W5Si3-type pentavanadium trisilicide by r²SCAN+D4 → heat of formation -0.65 eV atom⁻¹; vs lab value: formation enthalpy -110.5 kcal/mol, or -0.599 eV/atom (298 K)
USi3 (uranium trisilicide) in Pm-3m by optB86b-vdW → heat of formation -0.36 eV atom⁻¹; vs lab value: formation enthalpy -31.2 kcal/mol (298 K)
ferroelectric LiNbO3 in R3c by r2SCAN meta-GGA → heat of formation -2.81 eV atom⁻¹; vs lab value: formation enthalpy -1338 kJ/mol, or -2.774 eV/atom
half-Heusler LuPtBi in F-43m by MS2 → heat of formation -0.98 eV atom⁻¹
NaCeP2Se6 in P21/c by revTPSS → heat of formation -0.80 eV atom⁻¹
Cu2MnIn in Fm-3m by DFT (PBE) → heat of formation 0.09 eV atom⁻¹
delta-titanium dihydride by rVV10 → heat of formation -0.48 eV atom⁻¹; vs lab value: formation enthalpy -0.483 eV per atom
alpha-Ta2C in P-3m1 by vdW-DF3-opt2 → heat of formation -0.65 eV atom⁻¹; vs lab value: formation enthalpy -48.5 kcal/mol (298 K)